r2SCAN+rVV10 run on Na3Bi2PuTe6 (space group C2/m, No. 12) finished: site moments (Pu) = 4.97 μB
r²SCAN run on C14 Laves phase NbFe2 (space group P63/mmc) finished: site moments (Nb) = -0.28 μB
r2SCAN+U run on NaIn2UBr6 (space group R3) finished: site moments (U) = 2.78 μB
r²SCAN run on YScMg2 (space group P4/mmm, No. 123) finished: site moments (Y) = -0.06 μB, site moments (Sc) = 0.21 μB
r²SCAN run on MnFeSi2 (space group P2_1, No. 4) finished: site moments (Mn) = 1.99 μB, site moments (Fe) = 1.48 μB
r2SCAN+rVV10 run on C26H32N10NiS2 (space group P-1) finished: site moments (Ni) = 1.65 μB
r2SCAN+rVV10 run on BiNpBr6 (space group C2/m, No. 12) finished: site moments (Np) = 3.73 μB
r²SCAN run on Ti2TaCo3 (space group P4/mmm, No. 123) finished: site moments (Ti) = -0.23 μB, site moments (Ta) = 0.17 μB
r²SCAN run on EuNiN (space group P42/mmc) finished: site moments (Eu) = 6.50 μB, site moments (Ni) = -0.61 μB, site moments (N) = -0.26 μB
r2SCAN+rVV10 run on CrPSe3 (space group Pnma) finished: site moments (Cr) = 2.90 μB, site moments (P) = 0.04 μB [lab value: CrPSe3 (C2/m): ordered moment 3.2 μB (for Cr, 25 K, neutron powder diffraction)]
r²SCAN run on Y12Ni6Ge (space group Im-3, No. 204) finished: site moments (Ni) = 0.06 μB
r²SCAN run on CaY2Ni9 (space group R3m) finished: site moments (Ca) = -0.04 μB
r2SCAN+rVV10 run on Cs3UPu2Se6 (space group C2/m, No. 12) finished: site moments (U) = 2.55 μB, site moments (Pu) = 4.92 μB
r2SCAN+rVV10 run on Na3AgU2Se6 (space group C2/m, No. 12) finished: site moments (U) = 2.03 μB
r²SCAN run on SrAu3Sc4O12 (space group Im-3, No. 204) finished: site moments (Au) = 0.09 μB, site moments (O) = 0.05 μB
r²SCAN run on Fe7Co (space group I4/mmm, No. 139) finished: site moments (Co) = 1.93 μB
r²SCAN run on Y3Co6Al2 (space group Im-3m, No. 229) finished: site moments (Y) = -0.13 μB, site moments (Co) = 1.41 μB, site moments (Al) = -0.07 μB
r²SCAN run on GdBe2B4O8(BO3) (space group Pna2_1, No. 33) finished: site moments (Gd) = 6.88 μB
r²SCAN run on Sr3Rh4Sb4 (space group I-43m) finished: site moments (Rh) = 0.34 μB, site moments (Sb) = 0.04 μB
r2SCAN+U run on Cr2PaSbO8 (space group I-4m2, No. 119) finished: site moments (Pa) = 0.10 μB
r2SCAN+U run on MnFeGaO4 (space group Imma, No. 74) finished: site moments (Mn) = 3.99 μB, site moments (Fe) = -3.99 μB
r²SCAN run on Cu2MnGaSe4 (space group I-42m, No. 121) finished: site moments (Cu) = -0.16 μB, site moments (Mn) = 4.13 μB, site moments (Se) = -0.05 μB
r²SCAN run on Sc12Fe6Zn (space group Im-3) finished: site moments (Sc) = -0.17 μB, site moments (Fe) = 2.11 μB
r²SCAN run on SrEuCu2S2F2 (space group P4mm, No. 99) finished: site moments (Eu) = 6.72 μB